Calculated properties

formula & space group & observed & functional & result \\
\hline
α-calcium tetraborate & - & - & HSE06+D3 & a-axis lattice constant 7.750 Å; lattice parameter b 9.846 Å; c lattice constant 14.329 Å; lattice angle β 121.51 deg \\
palladium (Pd) & Fm-3m, #225 & a = 3.89 Å (fcc) & OFR2 & a-axis lattice constant 3.885 Å \\
cubic Laves phase Pt$_2$Nd & - & volume 18.98 Å³/atom (diffraction) & revTPSS & volume 19.0 Å^3/atom \\
scheelite-type PbWO4 & I41/a & - & GGA-PBE & aggregate shear modulus 23.1 GPa; isotropic modulus of elasticity E 62.0 GPa; Poisson's ratio of a randomly oriented polycrystal 0.342; elastic stiffness coefficient c$_{11}$ 99.8 GPa; elastic stiffness coefficient c$_{12}$ 58.2 GPa; elastic stiffness coefficient c$_{13}$ 47.8 GPa \\